Simulation summary

Pd2Lu [P3_112, no. 151] | the learned potential PET-MAD, at its own relaxed structure and not DFT's | MLIP-relaxed volume: 17.93 Å³ per atom | ML-potential energy of formation for structures optimised with the same potential: -0.883 eV/atom | ML-potential decomposition energy (negative if stable, all structures relaxed with the same potential): 90 meV atom⁻¹
Nb9Mn2S6 [P-62m, no. 189] | r2SCAN+rVV10 | ρ: 6.11 g/cm3 | formation energy ΔE_cp relative to the most competing phases: 46 meV atom⁻¹ | E_coh: 5.89 eV/atom | density of states at the Fermi energy: 0.52 per eV per atom
CoGaNbO6 [P2/c] | r2SCAN+U | ρ: 5.53 g/cm3 | formation energy ΔE_cp relative to the most competing phases: 70 meV atom⁻¹
Bi3FeCa8ON2 [P4/mmm, no. 123], (100)-oriented surface | r2SCAN+rVV10 | specific surface energy: 0.73 J/m2
BN (boron nitride) [P6_3/mmc, no. 194] | r2SCAN | calculated E_g (direct): 5.31 eV; vs measured: BN (hexagonal (layered), P63/mmc): smallest direct gap 6.42 eV (film, 300 K, photocurrent excitation spectroscopy)
AlSbF8 [C2/c, no. 15] | HSE06 | calculated E_g (direct): 7.29 eV | bandgap calculated with spin–orbit coupling (SOC): 7.15 eV
Ga2TaTe5 [P21/m] | r2SCAN+rVV10 | maximum local magnetic moment: 0.23 Bohr magnetons | magnetization: 0.00 T | absolute spin polarisation at the Fermi level: 0.00 % | energy change from FM to the most stable non-FM ordering: -8 meV per magnetic atom
Ca3Ag4Si3 [P21/c] | r2SCAN | cell volume per atom: 21.6 Å³ per atom
RuNF2 [C2/c, no. 15] | r2SCAN+rVV10 | formation energy: -1.21 eV/atom
CuIn4O12H9 [P1, no. 1], (001)-oriented surface | r2SCAN+rVV10 | specific surface energy: 1.01 J/m2
Gd3Al5O12 (GdAG) [Ia-3d, no. 230] | r2SCAN (remark: the magnetic order is undecided) | maximum local magnetic moment: 6.87 Bohr magnetons | magnetization: 0.00 T | energy change from FM to the most stable non-FM ordering: -1 meV per magnetic atom
FeIn2Se4 [I-42m] | r2SCAN+rVV10 | ρ: 5.25 g/cm3 | E_coh: 3.58 eV/atom
orthorhombic erbium cobaltite | r2SCAN+rVV10 | cell volume per atom: 9.9 Å³ per atom; vs measured: volume 10.20 Å³/atom (diffraction)
SnSrC [Cmcm, no. 63] | PET-MAD, harmonic, on a structure that the potential relaxed and DFT didn't | wavenumber of the lowest-lying q = 0 optical phonon computed with an ML potential (negative for an unstable mode): 19 cm-1 | MLIP highest zone-center phonon frequency without the non-analytical correction: 1282 cm-1 | lowest phonon frequency at cell-doubling wavevectors from a machine-learning potential (negative if imaginary): 10 cm-1 | wavenumber of the largest imaginary mode from a machine-learned force field (written as negative, 0 if absent): 0 cm-1 | maximum phonon frequency (machine-learning potential): 1357 cm-1 | average vibrational frequency calculated with a machine-learned force field: 337 cm-1
Co2Pd14S7 [Fmm2] | PBEsol | net magnetization: 0.19 μB/atom
AuPd2Fe [I4/mmm, no. 139], (213)-oriented surface | r2SCAN | electron work function: 4.60 eV
Zn2Ag2SiO5 [P-1, no. 2] | r2SCAN | net magnetization: 0.00 μB/atom
AlTiS3 [P-1] | r2SCAN+rVV10 | cell volume per atom: 19.3 Å³ per atom
MgFeMoO4 [Imma] | r2SCAN+U | compression modulus: 174 GPa
VNi2Ge [P6_3/mmc, no. 194] | PBEsol | formation energy: -0.29 eV/atom
RhFeSb [F-43m, no. 216] | r2SCAN | cell volume per atom: 18.4 Å³ per atom
NbZrSc2N5 [Cmcm, no. 63], spin-unpolarized | r2SCAN | formation energy: -1.72 eV/atom
Cu3BiO4 [P1, no. 1] | r2SCAN+rVV10 | cell volume per atom: 13.3 Å³ per atom
SeO (selenium monoxide) [P3_121, no. 152] | r2SCAN+rVV10 | cell volume per atom: 21.6 Å³ per atom
VBaC [P4/nmm, no. 129] | r2SCAN | formation energy: -0.35 eV/atom
Al2SiO5 [Pbam] | r2SCAN | compression modulus: 207 GPa; vs measured: Al2SiO5 (sillimanite, Pnma): bulk modulus 166 GPa
AuCo3O6 [P2_1/c, no. 14] | r2SCAN+U | net magnetization: 0.40 μB/atom
Ti4CaK4Te9 [P3m1, no. 156], double counting: fixed, kelvin: 600 | PBEsol+DMFT at 600 K with a fixed double counting | magnetic-ion PDOS normalized to the total DOS at the poorer DMFT gap edge (0 when the gap is absent or determined by a wide band): 0.00 %
CuB2O4 (copper metaborate) [I-42d, no. 122] | r2SCAN+U+rVV10 | cell volume per atom: 8.8 Å³ per atom; vs measured: volume 8.90 Å³/atom (diffraction)
Mn8Pr4GeSi3C4 [Pm, no. 6] | PBEsol | ρ: 7.10 g/cm3 | formation energy ΔE_cp relative to the most competing phases: 51 meV atom⁻¹ | density of states at the Fermi energy: 0.67 per eV per atom
CoNiGe [P63/mmc], (10-12) surface | r2SCAN | electron work function: 4.73 eV
Mo9Si [I41/a] | r2SCAN | net magnetization: 0.00 μB/atom